DFT results

Formula & Space group & Case & Method & Result & experimental value \\
\hline
YBiCr2O6 & R3 & on the lattice of BiSbCr2O6 & PBE & net spin moment 0.60 μB per atom & - \\
rhombohedral titanium vanadium tantalum carbide Ti$_2$VTa$_2$C$_5$ & R-3m, rhombohedral & +3% equibiaxial strain in (0001), other strain components zero & PBE & mean nearest-neighbor separation 2.215 Å; min. C–1NN distance 2.179 Å; longest C–neighbour distance in the first coordination sphere 2.260 Å & - \\
rhombohedral Ni-Al compound Ni$_2$Al$_5$ & R-3m, rhombohedral & - & LDA & calculated E$_g$ 0.00 eV & - \\
NbS2F & Amm2 & - & SevenNet-0 (machine-learned potential) & cell volume per atom 25.2 Å3/atom & - \\
orthorhombic Pb$_2$Hf$_2$N$_3$F$_3$ & Pmmm, orthorhombic & - & SevenNet-l3i5 (machine-learned potential) & E$_{form}$ -1.59 eV atom⁻¹ & - \\
rhombohedral AgGaOTe & R3m, rhombohedral & - & r2SCAN & calculated E$_g$ 0.00 eV & - \\
trigonal Ni-Au-Pd-In compound NiAuPd$_2$In$_2$ & P3m1, trigonal & at the lattice parameters of NiAuCu$_2$In$_2$ & BLYP & density of states within about 0.2 eV of the Fermi energy 0.459 states/eV per atom & - \\
Mg2Cd4Se3Te3 & P3m1 & at 1.5 GPa & PET-OMAD-S (machine-learned potential) & cell volume per atom 29.6 Å3/atom & - \\
CdBiSe$_2$Cl & - & two-dimensional crystal & PBE & calculated E$_g$ 0.80 eV & - \\
rhombohedral cadmium zinc indium oxide CdZn$_2$In$_2$O$_6$ & R3m, rhombohedral & - & PBEsol & unit-cell parameter a 3.460 Å; unit cell dimension c 42.95 Å; crystallographic density D$_x$ 6.361 g/cm3; mean nearest-neighbor separation 2.045 Å & - \\
monoclinic SnSSe & P2/m, monoclinic & +1% uniaxial strain parallel to [001] & PBE+D3(BJ) & longest Se–neighbour distance in the first coordination sphere 2.716 Å; average lateral strain -0.310 % & - \\
tetragonal Ti-Ta-Ru compound TiTaRu$_2$ & P4/mmm, tetragonal & - & PBEsol & unit-cell parameter a 3.063 Å; unit cell dimension c 6.292 Å; crystallographic density D$_x$ 12.13 g/cm3; mean nearest-neighbor separation 2.658 Å & - \\
trigonal ordered Sn$_{0.5}$Si$_{0.5}$C & P3m1, trigonal & -1.5% biaxial strain parallel to (0001) & PBEsol & ε$_{zz}$ (z normal to the (0001) plane) 0.437 % & - \\
La3Ti2N3O4 & I-4m2 & at 8 GPa & PET-OMAD-S (machine-learned potential) & cell volume per atom 12.6 Å3/atom & - \\
ZrW2Mo & P2/m & - & PET-OMat-S (machine-learned potential) & E$_{form}$ 0.07 eV atom⁻¹ & - \\
hcp Ag & P63/mmc & +0.75% biaxial strain in the (11-20) plane & rVV10 & cell volume per atom 18.3 Å3/atom & unstrained Ag (P63/mmc): volume 17.81 Å³/atom (diffraction) \\
rhombohedral indium gallium zinc oxide InGaZnO$_4$ & R3m, rhombohedral & -1.5% uniaxial strain parallel to [0001] & r2SCAN & cell volume per atom 11.6 Å3/atom & - \\
trigonal ordered W$_{0.125}$Mo$_{0.875}$N & P3m1, trigonal & -0.5% biaxial strain parallel to (0001) & LDA & density of states within about 0.4 eV of the Fermi energy 0.387 states/eV per atom & - \\
AlB2N3 & Cmc21 & at 16 GPa & r2SCAN & calculated lowest direct band-gap energy E$_{dir}$ 5.207 eV & - \\
TiBiO3 & Pm-3m & - & r2SCAN & cell volume per atom 12.2 Å3/atom & - \\
WO3 & Pm-3m & -0.8% biaxial strain in the (110) plane & PET-OMat-S (machine-learned potential) & lowest Γ-point phonon frequency excluding acoustic modes (imaginary reported as negative) 47.30 1/cm & - \\
HfZrO4 & Pmmn & +1% biaxial strain in the (001) plane & vdW-DF-cx & electron effective mass 0.88 mₑ & - \\
orthorhombic ordered Hf$_{0.25}$Zr$_{0.75}$O$_2$ & Amm2, orthorhombic & at a pressure of 15 GPa & HSE06@PBE & calculated E$_g$ 6.10 eV & - \\
zinc-blende SiGe & F-43m & - & GFN1-xTB (tight binding) & cell volume per atom 23.1 Å3/atom & - \\